DFT results

With HSE, we obtain for Ti₂Ga₂O₇ (P2₁/c) a theoretical least direct gap of 5.07 eV.
With r²SCAN, we obtain for half-Heusler BiNiY (F4̄3m) a theoretical least direct gap of 0.89 eV.
Calculations on SnZnGeAsP (P1) with HSE yield a theoretical least direct gap of 0.69 eV, a density of 5.47 g/cm³ and an energy above competing phases of 153 meV/atom.
With HSE, we obtain for SnZr₃O₈ (P4̄3m) a theoretical least direct gap of 5.83 eV and a theoretical band gap with spin-orbit coupling of 5.77 eV.
With HSE06+D3, we obtain for Ru₂ThP₂ (Pnma) a theoretical least direct gap of 0.74 eV, a density of 10.60 g/cm³ and an energy above competing phases of -85 meV/atom.
With HSE, we obtain for bixbyite La₂O₃ a theoretical least direct gap of 5.10 eV. Experiment gives La2O3 (C-form, Ia-3) an optical gap of 5.6 eV (film, onset of strong absorption, UV absorption edge).
Calculations on CdMgSe₂ (P4̄m2) with HSE yield a theoretical least direct gap of 2.44 eV, a density of 4.43 g/cm³ and an energy above competing phases of 5 meV/atom.
With r2SCANh, we obtain for Bi₂Pb₅Te₈ (P3̄m1) a theoretical least direct gap of 1.18 eV, a density of 7.78 g/cm³ and an energy above competing phases of 5 meV/atom.
With HSE06+D3, we obtain for (CH₃NH₃)₂HgBr₄ (Cmce) a theoretical least direct gap of 2.63 eV, a density of 3.16 g/cm³ and an energy above competing phases of 53 meV/atom.
With HSE, we obtain for ScSrSi₄N₇ (P6₃mc) a theoretical least direct gap of 4.47 eV.
Calculations on BaCo₂P₂O₈ (P3̄) with r2SCAN+U yield a theoretical least direct gap of 4.07 eV.
Calculations on MgY₂Se₄ (Fd3̄m) with HSE yield a theoretical least direct gap of 2.18 eV.
Calculations on ZnSiSb₂ (I4̄2d) with r2SCAN+rVV10 yield a theoretical least direct gap of 1.03 eV.
With PBE0, we obtain for SnHf₃O₈ (P2) a theoretical least direct gap of 6.41 eV, a density of 8.90 g/cm³ and an energy above competing phases of 31 meV/atom.
Calculations on TiHfO₄ (P2/c) (ISPIN = 1) with r²SCAN yield a theoretical least direct gap of 3.68 eV.
Calculations on Mg(ClO4)2 (P21/c) with HSE yield a theoretical least direct gap of 8.01 eV.
Calculations on Rb2AlH2F3 (Cmmm) with HSE yield a theoretical least direct gap of 5.75 eV.
With HSE, we obtain for thortveitite-type Mg₂As₂O₇ a theoretical least direct gap of 5.52 eV and a theoretical band gap with spin-orbit coupling of 5.52 eV.
With HSE, we obtain for CuInSeS (I212121) a theoretical least direct gap of 0.98 eV and a theoretical band gap with spin-orbit coupling of 0.94 eV. Measurements on CuInSeS (alloy, I-42d) find a band gap of 1.2 eV.
With HSE, we obtain for Zr₂N₂Se (P6₃/mmc) a theoretical least direct gap of 2.49 eV.
Calculations on CuLiO (I4/mmm) with HSE yield a theoretical least direct gap of 2.99 eV.
Calculations on LiPF₆·3H₂O (P6₃mc) with HSE yield a theoretical least direct gap of 7.98 eV.
Calculations on HgAg₂GeSe₃S (Cm) with HSE yield a theoretical least direct gap of 0.83 eV.
With HSE, we obtain for ZrCs₂Cl₄F₂ (C2/m) a theoretical least direct gap of 5.11 eV.